DFT results

* Cu: PBE elastic tensor component C$_{44}$ 77.91 GPa, VRH Poisson's ratio 0.338, longitudinal wave speed c$_L$ in a polycrystal 4.830 km s⁻¹, transverse acoustic velocity v$_T$ in polycrystalline form 2.390 km s⁻¹, Debye temperature from elastic constants 348.6 K; vs experiment: C44 75.3 GPa (fcc, single crystal, 298 K), Poisson's ratio 0.33 (fcc, polycrystal), longitudinal speed of sound 5010 m/s (298 K, rolled), transverse speed of sound 2.33 km/s (polycrystal), Debye temperature 343 K (fcc)
* AlN: PBEsol atomic volume 10 Å³ per atom; vs experiment: volume 10.43 Å³/atom (diffraction)
* SrSnS3 in R3m: LDA orientationally averaged effective hole mass (harmonic average) 1.189 m_0
* monoclinic W$_4$S$_5$Se$_3$ in Cm, #8, Cm-ordered, unlike-pair fraction 40%: GFN1-xTB (tight binding) energy difference ΔE with respect to the Cm arrangement having 35% dissimilar-atom pairs 1.468 meV/atom
* rock-salt FeO, +0.5% biaxial strain parallel to (001): PBE DOS within ~0.2 eV of E$_F$ 0.637 states/eV per atom, average Fermi velocity 3.179 10⁵ m/s, spin polarisation in the vicinity of the Fermi level -96.45 %, largest local magnetic moment (spin contribution) 3.578 Bohr magnetons; vs experiment: FeO (Fm-3m): ordered moment 4.03 μB (for Fe, for the composition Fe₀.₉₉O, at 8 K, by neutron diffraction, on a powder)
* HfZrSi2O8 in Cmm2, on the lattice of HfZrTi2O8: PBE average nearest-neighbor distance ⟨d$_{NN}$⟩ 1.879 angstrom, average of the 6 shortest interatomic distances from the Si site 1.926 angstrom
* AlFeBi2O6 in R3, +1.5% uniaxial deformation along [0001]: PBEsol (remark: not the ground state) mean lateral strain ε$_{lat}$ -0.217 %
* cubic Zn$_2$NiTi in Fm$\bar{3}$m, #225: PBEsol DOS within ~0.2 eV of E$_F$ 0.511 states/eV per atom, average Fermi velocity 2.871 10⁵ m/s
* tetragonal Ge$_5$STe$_4$ in I4/mmm, #139, under 1.5 GPa pressure: PBE atomic volume 25 Å³ per atom
* monoclinic TiSi$_2$O$_6$ in C2, #5, uniaxial strain ε = -0.8% along [010]: PBEsol distance from Ti to its farthest first-shell neighbor 1.807 angstrom
* wurtzite CdS, -1% biaxial strain parallel to (0001): PBEsol calculated bandgap 1.1 eV; vs experiment: unstrained CdS (wurtzite, P63mc): band gap 2.42 eV (at Γ)
* PbSiF6 in R-3: SevenNet-0 (machine-learned potential) isotropic shear modulus μ (Hill approximation) 12.53 GPa, E$_{VRH}$ 28.81 GPa, elastic tensor component C$_{11}$ 27.82 GPa, elastic tensor component C$_{12}$ -3.58 GPa, elastic tensor component C$_{13}$ 12.54 GPa, elastic tensor component C$_{33}$ 38.93 GPa
* Al2PSb in Ima2: PBEsol energy relative to the R3m ordering -7.334 meV/atom
* tetragonal GeSiO$_4$ in P$\bar{4}$2$_1$m, #113, +1% biaxial strain parallel to (001): PBEsol lattice constant a 4.348 angstrom, unit-cell parameter c 5.550 angstrom, crystallographic density D$_x$ 5.213 g cm⁻³, average nearest-neighbor distance ⟨d$_{NN}$⟩ 1.793 angstrom, shortest O nearest-neighbour distance 1.777 angstrom, distance from O to its farthest first-shell neighbor 1.915 angstrom
* cubic Bi$_4$Ga$_3$Al in P$\bar{4}$3m, #215: PBE atomic volume 34 Å³ per atom
* MAX-phase Ti$_2$CGe, uniaxial strain ε = +3% along [0001]: SevenNet-l3i5 (machine-learned potential) strain energy 5.883 meV/atom, longitudinal stress in uniaxial tension (+) or compression (−) 4.723 GPa